Simulation summary

HfSiTe, ultrathin sheet, +1% biaxial strain in its plane
functional: r²SCAN
lowest zone-center optical phonon frequency (negative if imaginary): 58.76 cm^-1

trigonal CaMgTe2 (space group P3m1, No. 156)
functional: PBEsol
lowest zone-center optical phonon frequency (negative if imaginary): 26.96 cm^-1
average ε_∞: 5.004
direction-averaged n(0): 2.237
Δn (n_e − n_o): -0.009

wurtzite AlSb (space group P63mc)
functional: PBE
volume per atom: 30.1 Å3/atom
lab value: AlSb (F-43m): volume = 28.86 Å³/atom (diffraction)

trigonal Sn3Pb3Si2 (space group P3m1, No. 156)
functional: PBE
mass density: 6.235 g/cc
mean distance to the closest neighbouring atom: 2.759 Å
cell length a: 4.578 Å
unit cell dimension c: 15.17 Å
⟨d_NN⟩ (Pb site, 4-fold coordination): 2.846 Å

cubic K2SnCl6, -1% uniaxial strain along [111]
functional: PBEsol+D3
calculated band gap E_g: 2.27 eV

CsCl-type CaTl (space group Pm-3m)
functional: PBEsol
remark: doubtful
mass density: 7.263 g/cc

BaGeO2S (space group P4/mmm)
functional: PBE+D3
volume per atom: 16.5 Å3/atom

trigonal TaSi2C3 (space group P3m1, No. 156)
functional: SevenNet-0 (machine-learned potential)
remark: without LO-TO splitting
maximum zone-center phonon frequency (no LO-TO splitting): 824 cm^-1